LDA gives MgMn2Se3 (Cmcm, No. 63) ((001)-plane biaxial strain: +3%) a largest local spin magnetic moment μ_spin of 4.088 Bohr magnetons.
LDA predicts that BiSbSe2Te (R3m, No. 160) ((0001)-plane biaxial strain: -0.75%) has an elastic strain energy of 0.872 meV/atom and a mean in-plane normal stress in the tension-positive convention of -0.662 GPa.
LDA gives TiVO4 (I-4m2) a total magnetic moment per atom of 0.1 μB/atom.
r2SCAN gives Li3N (P6/mmm) (+2% biaxial strain in the (0001) plane, other dimensions held) a static dielectric constant of 11. Experimentally, unstrained Li3N (P6/mmm) has a static permittivity of 10.5 (in the basal plane, infrared reflectivity).
HSE06@PBE predicts that MoSe4W (P-6m2, No. 187) ((0001)-plane biaxial strain: +1.5%, cell clamped out of plane) has a calculated direct band gap of 1.807 eV. Experimentally, unstrained MoSe4W (alloy, P63/mmc) has a smallest direct gap of 1.56 eV (optical absorption at room temperature).
LDA predicts that MoSe8TaW2 (P3m1, No. 156) ((0001)-plane biaxial strain: -3.6%) has a calculated E_gap of 0.0 eV.
PBEsol gives CdHgTe2 (P3m1) (remark: without LO-TO splitting) a maximum zone-center phonon frequency (no LO-TO splitting) of 143 cm^-1.
PBE+D3(BJ) predicts that Se4VW (P-6m2, No. 187) has a unit cell dimension a of 3.285 angstrom, a lattice parameter c of 12.55 angstrom, a mass density of 7.795 g/cm^3, a mean nearest-neighbour (NN) spacing of 2.507 angstrom, a shortest bond length from Se to its first coordination sphere of 2.479 angstrom and a maximum first-shell Se–neighbour separation r_max of 2.536 angstrom.
PBEsol predicts that Cu2In3 (C2/m) (remark: without LO-TO splitting) has a maximum zone-center phonon frequency (no LO-TO splitting) of 187 cm^-1.
PBEsol gives YLuSe2F2 (R-3m) (-1.6% biaxial strain in the (0001) plane) an effective mass of electrons of 0.49 m_e.
GFN1-xTB (tight binding) gives NbRu11 (R32, No. 155) (remark: without LO-TO splitting) a maximum zone-center phonon frequency (no LO-TO splitting) of 224 cm^-1.
PBEsol gives BaPbN2C2S2Cl2 (Pm) a unit cell dimension a of 5.734 angstrom, a cell length b of 4.424 angstrom, a lattice parameter c of 8.551 angstrom, a mass density of 4.132 g/cm^3, a mean nearest-neighbour (NN) spacing of 1.952 angstrom and an angle β between the conventional lattice vectors a and c of 99.98 deg.
PBE gives KYS2 (R-3m) (at 3 GPa) (remark: without LO-TO splitting) a maximum zone-center phonon frequency (no LO-TO splitting) of 280 cm^-1.
HSE06 predicts that GaAl2N3 (P63mc) has a calculated E_gap of 4.7 eV. Experimentally, GaAl2N3 (alloy, P63mc) has a band gap of 4.87 eV (film, optical transmittance and reflectance).
mBJ predicts that CuGaSeTe (Cc, No. 9) ((100)-plane biaxial strain: +2%) has a calculated direct band gap of 0.651 eV. In the lab, CuGaSeTe (I-42d) shows a band gap of 1.5 eV (film, optical transmittance and reflectance).
GFN1-xTB (tight binding) predicts that C (R-3m, No. 166) ((0001)-plane biaxial strain: +1%) has a cell volume per atom of 9 Å3/atom. In the lab, unstrained C (Fd-3m) shows a volume of 5.67 Å³/atom (diffraction).
PBE gives Li3CaMnAs3 (R-3) a total magnetic moment per atom of 0.0 μB/atom.
SevenNet-0 (machine-learned potential) gives marcasite-type FeP2 (Pnnm, No. 58) a cell volume per atom of 13 Å3/atom.
PBE gives C3Ge3Si4Sn2 (P3m1, No. 156) (+1.6% axial strain in the [1-100] direction) a near-Fermi-level density of states (DOS, window half-width ≈ 0.4 eV) of 0.171 states/eV per atom.
PBE gives WN (P63/mmc) a formation energy of -0.2 eV/atom. As measured, WN (phase not stated) has a formation enthalpy of -24 kJ/mol.
PBE+D3(BJ) predicts that CdHgSe2 (P-4m2, No. 115) has a bulk elastic modulus of 49 GPa.
PBEsol predicts that HfN2Zr (P4mm, No. 99) ((001)-plane biaxial strain: -2%) has a unit cell dimension a of 3.128 angstrom, a lattice parameter c of 13.71 angstrom, a mass density of 11.05 g/cm^3, a mean nearest-neighbour (NN) spacing of 2.212 angstrom, a shortest bond length from Zr to its first coordination sphere of 2.212 angstrom and a maximum first-shell Zr–neighbour separation r_max of 2.329 angstrom.
PBEsol predicts that Ag5PS4Cl2 (Amm2) has a lowest ω_opt(Γ) (< 0 if imaginary) of 22.04 cm^-1, a relative permittivity ε_r (electronic contribution, averaged over directions) of 7.000 and a direction-averaged n(0) of 2.646.
PBE+U predicts that CrF6NaRb2 (Fm-3m, No. 225) has a largest local spin magnetic moment μ_spin of 2.910 Bohr magnetons.
PBEsol predicts that Ga3Al2Sb5 (R3m) (-1.5% uniaxial strain along [1-100]) has an elastic strain energy of 1.746 meV/atom and a uniaxial stress σ (positive in tension) of -1.225 GPa.
r2SCAN predicts that AlGaN2 (Cm, No. 8) has a formation energy of -1.1 eV/atom.
PBEsol+D3 predicts that GeO6Si2 (C222, No. 21) has a calculated direct band gap of 4.507 eV.
CHGNet 0.3.0 (machine-learned potential) gives NbO8W2 (Cmmm, No. 65) (remark: without LO-TO splitting) a maximum zone-center phonon frequency (no LO-TO splitting) of 841 cm^-1.
MACE-MPA-0+D3(BJ) (machine-learned potential) predicts that LiH2N (P-421m) has an energy difference ΔE with respect to the I-4 phase of 21.17 meV/atom.
PBEsol predicts that AsCd2Cl (R3m, No. 160) ((0001)-plane biaxial strain: +2.4%) has a lowest ω_opt(Γ) (< 0 if imaginary) of 23.10 cm^-1.
LAK predicts that O8Si3Zr (P-4m2, No. 115) has a calculated direct band gap of 4.803 eV.
PBEsol predicts that Ta2WMo2 (I4mm) (-0.75% biaxial strain in the (001) plane) has a unit cell dimension a of 3.155 angstrom, a lattice parameter c of 16.07 angstrom, a mass density of 15.31 g/cm^3, a mean nearest-neighbour (NN) spacing of 2.722 angstrom, a shortest bond length from W to its first coordination sphere of 2.695 angstrom and a maximum first-shell W–neighbour separation r_max of 3.268 angstrom.